| Compound | Space group | Case | Functional | Remark | Result | measured |
|---|---|---|---|---|---|---|
| AlB₃Cr | Cm | germanium substituting for boron (site 2 of 3), 1 in every 18 substituted | r2SCAN meta-GGA | doubtful: it includes the strain energy of another functional's geometry | substitutional energy 1.80 eV | - |
| MoSSe₃W | P3m1 | neutral sulfur antisite on the molybdenum site, 24-atom host supercell | DFT-LDA | doubtful: the moment doesn't fit the electron count, so bands are partly filled on this k-mesh | M_tot per cell 0.544 μ_B; maximum site-projected spin moment 0.070 μ_B | - |
| CoCuSi4 | R-3m | (11-20) surface, 7.7 Å film | DFT (PBEsol) | - | specific surface energy 1.32 J/m² | - |
| GeSiSn(010) surface | Cm | 6.2 Å thick hydrogen-passivated film | DFT (PBEsol) | - | theoretical min. direct gap 1.419 eV | - |
| Mo₂Na₃O₆W | C2/m | - | DFT (PBE) | - | arithmetic mean of the Voigt and Reuss shear moduli 89.91 GPa; Hill Young's modulus E_H 224.5 GPa | - |
| Ba₄HfO₁₆Si₄Zr | P4 | - | SevenNet-0 (machine-learned potential) | - | largest normal-mode wavenumber at the simulation cell's Brillouin-zone center 1000 cm-1; alloy formation enthalpy from the P4bm parent compounds Ba₂HfSi₂O₈ and Ba₂ZrSi₂O₈ -0.108 meV per atom | - |
| Al₅Mo | P6₃22 | - | DFT (PBE) | - | volume 15.5 A^3/atom | volume = 15.43 Å³/atom (diffraction) |
| Ag₂GaInSe₄(100) surface | I4̄ | 15.0 Å slab | r²SCAN+rVV10 | - | ionisation energy 5.90 eV | - |
| LiNaO₆Ta₂ | R3 | neutral sodium vacancy, 40-atom host supercell | DFT (PBEsol) | - | M_tot per cell 0.999 μ_B; maximum site-projected spin moment 0.056 μ_B | - |
| rock-salt lanthanum monophosphide(110) surface | Fm3̄m | 12.7 Å slab | DFT (PBEsol) | doubtful | average DOS within approximately ±0.2 eV of the Fermi level 0.179 states/eV per atom | - |
| dilead trioxide(010) surface | Cmcm | 22.2 Å slab | DFT (PBEsol) | - | ionisation energy 5.27 eV | - |
| Hf₂Se₆Ta | P3̄m1 | chlorine substituting for selenium (site 2 of 3), 1 in every 24 substituted | rev-vdW-DF2 | - | lattice constant a 3.659 Å; c 18.57 Å; average bond length at the dopant site (3 nearest neighbors) 2.767 Å; relative change in volume per atom 0.806 % | - |
| S₄SnTi | C2/m | - | PET-MAD-S 1.6 (machine-learned potential) | doubtful: it includes the strain energy of another functional's geometry | formation energy -0.98 eV per atom | - |
| Mg₄SSe₃(112̄0) surface | P6̄m2 | 8.9 Å slab | r2SCAN meta-GGA | - | mean nearest-neighbour distance 2.517 Å; distance between the top and bottom atomic planes of the slab 7.081 Å; minimum atomic pair distance r_min 2.433 Å | - |
| 4H-carborundum | P6₃mc | gallium substituting for silicon (site 1 of 2), 1 in every 16 substituted | r²SCAN+D3(BJ) | - | theoretical largest energy gap near the Fermi level 2.298 eV; theoretical energy of the lowest unoccupied state relative to the highest occupied state 0.000 eV | undoped SiC (4H, P63mc): band gap = 3.3 eV (approximate) |
| Bi₃Ga₂In | P3m1 | neutral bismuth antisite on the gallium site (site 2 of 2), 24-atom host supercell, chemical potentials taken from the elemental phases | DFT (PBE) | - | defect formation enthalpy ΔH_f 0.70 eV | - |